Benchmark for hcp Zr

Band gap: calculated: r²SCAN 0.00 eV; r2SCAN+SOC 0.00 eV; HSE12 0.00 eV; HISS 0.00 eV; GGA-PBEsol 0.00 eV; rSCAN 0.00 eV; revTPSS 0.00 eV; optPBE-vdW 0.00 eV; sX-LDA 0.00 eV; LDA+SOC 0.00 eV; HSE06 0.00 eV; LDA 0.00 eV; revPBE+SOC 0.00 eV; vdW-DF 0.00 eV | lab: 0 eV (a metal, no gap)
Resistivity at 300 K: calculated: r²SCAN 42.03 μΩ cm; GGA-PBEsol 50.15 μΩ cm | lab: 40.5 μΩ cm (hcp, 273 K); 41.7 μΩ cm (hcp, 298 K)
Density: calculated: r²SCAN 6.45 g/cm³; r2SCAN+D4 6.47 g/cm³; LDA 6.994 g/cm³; r2SCAN+rVV10 6.51 g/cm³; GGA-PBEsol 6.741 g/cm³; GGA-PBE 6.473 g/cm³ | lab: 6.57 g/cm³ (hcp, 293 K)
Electron-phonon coupling: calculated: GGA-PBEsol 0.737; linear response in r2SCAN 0.54; r²SCAN 0.53 | lab: 0.41 (hcp)
Mean speed of sound: calculated: r²SCAN 2.83 km/s | lab: 2.692 km/s (polycrystal, 298 K, Debye average of ultrasonic velocities)
Cohesive energy: calculated: r2SCAN+rVV10 5.97 eV/atom; GGA-PBE 6.2 eV/atom; r²SCAN 5.68 eV/atom | lab: 146 kcal/mol, or 6.33 eV per atom (hcp, heat of sublimation); 145.5 kcal/mol, or 6.309 eV per atom (α, A3, heat of sublimation at 298 K); 609.8 kJ/mol, or 6.32 eV per atom; 141.6 kcal/mol, or 6.14 eV per atom (α, standard sublimation enthalpy)